| compound | symmetry | system | functional | volume [Å³/atom] | experiment |
|---|---|---|---|---|---|
| CrAsO4 | Cmmm | - | r2SCAN+U | 9.5 | - |
| Mn5AlGe2B | Cmcm | - | r²SCAN | 12.6 | - |
| La2Pt3Pb2Bi2 | I-4m2 | - | r2SCAN+rVV10 | 26.9 | - |
| CeNi₂As₂ | I4/mmm | - | r²SCAN | 16.7 | - |
| KMnZrF7 | Cmcm | - | r2SCAN+U | 14.8 | - |
| Li₂B₂O₃F₂ | Ccc2 | - | r²SCAN | 9.4 | - |
| Na₂LiNiH₆ | Fm3̄m | - | r²SCAN | 8.8 | - |
| NiMnAl₂O₆ | R3 | - | r2SCAN+U | 9.0 | - |
| MgNi₂GaH | P4/mmm | - | DFT-LDA | 10.3 | - |
| YMo(BO3)2 | R-3 | - | r2SCAN+U | 11.0 | - |
| Mg₂H(BH₄)₃ | R32 | - | r²SCAN | 15.3 | - |
| YOsC | P4₂/mmc | - | GGA-PBE | 16.6 | - |
| Ba₃Ti₂Tc₂O₁₁ | Pm | - | r2SCAN+U | 12.6 | - |
| SrSn₂As₂ | R3̄m | - | r2SCAN+rVV10 | 27.6 | volume 27.27 Å³/atom (diffraction) |
| YCuSe₂ | Pnma | - | r²SCAN | 23.5 | - |
| RaGe | Cmcm | - | r²SCAN | 35.9 | - |
| Ba3Lu2O5Cl2 | I4/mmm | - | optB86b-vdW | 19.4 | - |
| Na4CoO3 | Cc | - | r²SCAN | 15.5 | volume 14.67 Å³/atom (diffraction) |
| NbOsIr2 | P4/mmm | - | r²SCAN | 14.8 | - |
| C2/c FeSiO₃ clinopyroxene | - | - | r2SCAN+U | 11.2 | FeSiO3 (Pbca): volume 10.94 Å³/atom (297 K, diffraction) |
| TiFe2B2 | Pmm2 | - | r²SCAN | 9.9 | - |
| Y2Cu5Be12 | Cm | - | GGA-PBE | 11.2 | - |
| YCr2Si2C | P4/mmm | no spin | r²SCAN | 13.5 | - |
| LiScTe₂ | P3̄m1 | - | r2SCAN+rVV10 | 25.7 | - |